[r²SCAN+D3(BJ)] rhombohedral WS₂: frequency of the lowest Γ-point optical mode (negative values denote imaginary frequencies) = 299.8 cm-1, average lattice thermal conductivity at room temperature = 131.8 W/(m·K), basal-plane (⊥ c) lattice thermal conductivity at room temperature = 196.1 W/(m·K), phonon thermal conductivity along the c-axis at room temperature = 3.424 W/(m·K), κ_l,avg (300 K, no isotope scattering) = 182.4 W/(m·K); vs expt.: WS2 (P63/mmc): thermal conductivity = 53 W/(m K) (bilayer), thermal conductivity = 124 W/(m K) (in the basal plane, 295 K), thermal conductivity = 2.9 W/(m K) (along c, 295 K, frequency-domain thermoreflectance)
[vdW-DF2] VF5 in P4/n, at 6 GPa: frequency of the lowest Γ-point optical mode (negative values denote imaginary frequencies) = 117.1 cm-1
[PET-OMat-S (machine-learned potential)] triclinic ZnBeGe₂Sb₃P in No. 1: frequency of the lowest Γ-point optical mode (negative values denote imaginary frequencies) = 67.58 cm-1
[PET-MAD-S 1.6 (machine-learned potential)] tetragonal ZnAuCuGeS₄ in No. 82: frequency of the lowest Γ-point optical mode (negative values denote imaginary frequencies) = -29.19 cm-1